DFT (PBE) run on AsS in Fm-3m finished: DOS within ~0.2 eV of EF = 0.642 states/eV per atom
DFT (PBEsol) run on MnRh in Pm-3m (remark: doubtful) finished: DOS within ~0.2 eV of EF = 0.753 states/eV per atom, mean magnitude of the group velocity on the Fermi surface = 4.186 10⁵ m/s
DFT (PBEsol) run on Pb1 Si3 Sn6 in Cm, -4.5% uniaxial strain parallel to [100] finished: DOS within ~0.2 eV of EF = 0.063 states/eV per atom, strain energy per atom = 15.93 meV atom⁻¹, uniaxial stress (tension positive) = -3.699 GPa
DFT (PBEsol) run on O2 W1 in P42/mnm, cell parameters taken from GeO2 finished: DOS within ~0.2 eV of EF = 0.517 states/eV per atom
revTPSS run on C1 N3 Nb2 Ta2 in I4/mmm, +3% biaxial strain parallel to (001) finished: DOS within ~0.2 eV of EF = 0.480 states/eV per atom
BLYP run on TiCu in P-6m2 finished: DOS within ~0.2 eV of EF = 1.173 states/eV per atom, mean magnitude of the group velocity on the Fermi surface = 2.718 10⁵ m/s
DFT (PBE) run on Ge1 Na2 Zn1 in Cmcm (remark: doubtful) finished: DOS within ~0.2 eV of EF = 0.083 states/eV per atom
LAK run on Mo1 Nb1 Ru6 in P4/mmm finished: DOS within ~0.2 eV of EF = 0.976 states/eV per atom
r2SCAN meta-GGA run on Ba2 O6 Pb1 Sn1 in P4/mmm, -0.5% biaxial strain parallel to (001) (remark: doubtful) finished: DOS within ~0.2 eV of EF = 0.020 states/eV per atom
DFT (PBE) run on MoTi in Pm-3m, on the lattice of NbTi finished: DOS within ~0.2 eV of EF = 1.921 states/eV per atom, mean magnitude of the group velocity on the Fermi surface = 3.898 10⁵ m/s, shear modulus (VRH average) = 7.16 GPa, Hill Young's modulus EH = 21.05 GPa, c11 = 147.0 GPa, c12 = 100.6 GPa
rSCAN run on Ag1 Li2 Nb1 O4 in P-6m2, at p = 12 GPa finished: DOS within ~0.2 eV of EF = 0.172 states/eV per atom
revPBE run on delafossite PtCoO2, -2.25% biaxial strain parallel to (0001) (remark: doubtful) finished: DOS within ~0.2 eV of EF = 0.206 states/eV per atom
DFT (PBE) run on Hf3 Ir1 in P63/mmc, at p = 5 GPa finished: DOS within ~0.2 eV of EF = 1.090 states/eV per atom
r2SCAN meta-GGA run on AuBiSe2 in P3m1, at 2 GPa finished: DOS within ~0.2 eV of EF = 0.246 states/eV per atom
DFT (PBE) run on SrBaRu2O6 in Fm-3m finished: DOS within ~0.2 eV of EF = 0.493 states/eV per atom, spin polarisation near the Fermi level = 1.69 %
DFT (PBE) run on P2 Ru2 Y1 in I4/mmm finished: DOS within ~0.2 eV of EF = 0.391 states/eV per atom, Drude plasma energy ħω_p averaged over directions = 4.156 eV, Drude plasma frequency for light polarized in the basal plane = 3.571 eV, intraband plasma energy for polarisation parallel to the c axis = 5.129 eV, direction-averaged resistivity scaling figure of merit (ρ0λ) = 16.36 10⁻¹⁶ Ω m², ρλ figure of merit for basal-plane transport = 20.38 10⁻¹⁶ Ω m²
DFT (PBEsol) run on Ta in Im-3m, +0.8% uniaxial strain along [110] finished: DOS within ~0.2 eV of EF = 1.344 states/eV per atom, mean magnitude of the group velocity on the Fermi surface = 5.918 10⁵ m/s
TPSS run on C3 Ge2 Pb1 in P3m1 finished: DOS within ~0.2 eV of EF = 0.167 states/eV per atom
DFT (PBEsol) run on fcc Al, at p = 4 GPa finished: DOS within ~0.2 eV of EF = 0.377 states/eV per atom, mean magnitude of the group velocity on the Fermi surface = 14.82 10⁵ m/s, Drude plasma energy ħω_p averaged over directions = 12.46 eV, direction-averaged resistivity scaling figure of merit (ρ0λ) = 4.979 10⁻¹⁶ Ω m² [experiment: Al (Fm-3m) at ambient pressure: plasma energy = 14.98 eV, product of resistivity and mean free path = 7.6 10⁻¹⁶ Ω m² (single crystal, by Fuchs' model, residual resistivity against thickness)]
DFT (PBEsol) run on TaW3 in Pm-3n, -2% biaxial strain in the (110) plane finished: DOS within ~0.2 eV of EF = 0.640 states/eV per atom, strain energy per atom = 17.91 meV atom⁻¹, average of the two in-plane principal stresses (tension taken as positive) = -8.879 GPa
DFT (PBEsol) run on CsCuVN2 in P-4m2 finished: DOS within ~0.2 eV of EF = 0.481 states/eV per atom, spin polarisation near the Fermi level = -0.91 %, largest local magnetic moment (spin contribution) = 0.241 μB
DFT-LDA run on Ag3 Co3 Fe2 in P4mm, under uniaxial strain of +1.5% in the [001] direction, other dimensions fixed finished: DOS within ~0.2 eV of EF = 0.797 states/eV per atom, largest local magnetic moment (spin contribution) = 2.746 μB, strain energy per atom = 1.691 meV atom⁻¹, uniaxial stress (tension positive) = 3.097 GPa
DFT (PBEsol) run on Pt3Hg in Pm-3m, +1.6% biaxial strain in the (111) plane, other dimensions held finished: DOS within ~0.2 eV of EF = 1.024 states/eV per atom, mean magnitude of the group velocity on the Fermi surface = 3.741 10⁵ m/s, strain energy per atom = 11.60 meV atom⁻¹, average of the two in-plane principal stresses (tension taken as positive) = 6.922 GPa
WC run on Pt2AuAg in C2/m, +2.25% shear strain between [100] and [010] finished: DOS within ~0.2 eV of EF = 0.479 states/eV per atom